Eu5Ga2Al3Sn (space group P-6m2) / PBE+U / ΔE_f: -0.48 eV per atom
CaCdPb (space group P-62m) / MACE-MPA-0 (machine-learned potential) / V/N: 28.3 Å³ per atom
ZnTe (zinc telluride) (space group F-43m) / GGA-PBE / compression modulus: 44 GPa [lab value: bulk modulus 50.9 GPa]
TiMoSSe3 (space group P3m1) / PET-OMAD-S (machine-learned potential) (remark: doubtful: it includes the strain energy of another functional's geometry) / ΔE_f: -0.90 eV per atom
PdNiCuAg (space group Cm) / GGA-PBE / V/N: 14.1 Å³ per atom
m-hafnium(IV) oxide / PET-OMAD-S (machine-learned potential) / V/N: 11.3 Å³ per atom [lab value: volume 11.53 Å³/atom (diffraction)]
Ni6AlSn6 (space group P6/mmm) / GGA-PBE / unit-cell edge length a: 5.375 Å / unit-cell parameter c: 8.672 Å
Sc3GaAs4 (space group P3m1), using the In3GaAs4 cell parameters / MACE-MPA-0 (machine-learned potential) / G_H: 11.98 GPa / Young's modulus E in the Hill approximation: 33.50 GPa / elastic constant C11: 71.85 GPa / elastic constant C12: 44.10 GPa / elastic constant C13: 48.38 GPa / elastic constant C33: 68.56 GPa
Ta2O5 (space group I4/mmm) / LAK (remark: doubtful: it includes the strain energy of another functional's geometry) / E − E(Cm): 88.60 meV per atom
Rh2O3(III)-type diindium trioxide, [100]–[001] shear strain: +0.75% / r²SCAN / mean nearest-neighbour (NN) spacing: 2.128 Å / distance from oxygen to the closest atom in its first coordination shell: 2.108 Å / maximum first-shell bond length around oxygen: 2.283 Å
Al3P2As (space group P3m1) / HSE / theoretical bandgap: 2.07 eV
Ca4GeN4 (space group P2_1/c), +1.5% (010) biaxial strain / HSE / theoretical min. direct gap: 2.409 eV